PBE+U predicts that Rb2Fe3GeF12 [C2/m, monoclinic] has an average volume per atom of 16.6 Å^3/atom.

DFT (PBEsol) gives NbMo3 [Cmmm, orthorhombic] (-1% [010] uniaxial strain) an average volume per atom of 15.7 Å^3/atom.

DFT (LDA) predicts that AlIn3As4 [P-43m, cubic] has an average volume per atom of 26.1 Å^3/atom.

DFT (PBE) predicts that PdIr3GeSi [Pmma] has an average volume per atom of 14.6 Å^3/atom.

rigid-ion Morse (force field) predicts that TiSn3O8 [Immm, orthorhombic] has an average volume per atom of 11.6 Å^3/atom.

Buckingham (force field) gives anatase TiO2 (under biaxial strain of -2% in the (100) plane) an average volume per atom of 11.0 Å^3/atom. In the lab, unstrained TiO2 (I41/amd) shows a volume of 11.35 Å³/atom (298 K, diffraction).

PET-OMAD-S+D3(BJ) (machine-learned potential) gives MgSnO2 [Imma, orthorhombic] (-2.4% [010] uniaxial strain) an average volume per atom of 15.1 Å^3/atom.

DFT (LDA) predicts that Ba2TaSnO6 [P4/mmm, tetragonal] has an average volume per atom of 14.5 Å^3/atom.

DFT (PBE) gives La2PbHfO6 [R-3, rhombohedral] (at 3 gigapascals) an average volume per atom of 16.0 Å^3/atom.

DFT (PBEsol) predicts that tetragonal PbTiO3 [P4mm] (+1.5% uniaxial strain along [001]) has an average volume per atom of 12.8 Å^3/atom. Measurements on unstrained PbTiO3 (P4mm) find a volume of 12.62 Å³/atom (298 K, diffraction).

GFN1-xTB (tight binding) predicts that SnSi3 [P3m1, trigonal] has an average volume per atom of 24.1 Å^3/atom.

SevenNet-0 (machine-learned potential) gives MnFePtNi9 [Amm2] (+1.2% biaxial strain in the (001) plane) an average volume per atom of 11.6 Å^3/atom.

DFT (PBE) gives SiGe3 [P3m1] an average volume per atom of 23.0 Å^3/atom.

DFT (PBEsol) gives Si2GeSn [R3m, rhombohedral] an average volume per atom of 24.3 Å^3/atom.

DFT (LDA) gives InS [I4/mcm, tetragonal] an average volume per atom of 23.2 Å^3/atom. Experimentally, InS (Pnnm) has a volume of 23.29 Å³/atom (diffraction).

DFT (LDA) gives β-SnSe [Cmcm, orthorhombic] (under biaxial strain of +0.75% in the (010) plane) an average volume per atom of 25.5 Å^3/atom. Experimentally, unstrained SnSe (Fm-3m) has a volume of 27.27 Å³/atom (diffraction).

PBE+U gives Ba3MnSb2O9 [C2/c, monoclinic] an average volume per atom of 15.2 Å^3/atom.

DFT (r2SCAN) predicts that NaCa2Nb3O10 [P4/mmm] has an average volume per atom of 14.1 Å^3/atom.

DFT (PBEsol) predicts that TiGe [F-43m, cubic] has an average volume per atom of 23.9 Å^3/atom.

DFT (PBEsol) gives MgHgSeTe [Pmm2] an average volume per atom of 30.5 Å^3/atom.

rigid-ion Morse (force field) gives GeSiO4 [Imm2, orthorhombic] (at 5 gigapascals) an average volume per atom of 17.5 Å^3/atom.

revPBE predicts that tetragonal SrTiO3 has an average volume per atom of 12.4 Å^3/atom. Experimentally, it has a volume of 11.84 Å³/atom (diffraction).

DFT (LDA) gives BaSrHfTiO6 [Pmm2, orthorhombic] (under biaxial strain of -4.5% in the (001) plane) an average volume per atom of 12.5 Å^3/atom.

DFT (PBEsol) gives AgPbN [P6_3mc, hexagonal] an average volume per atom of 17.6 Å^3/atom.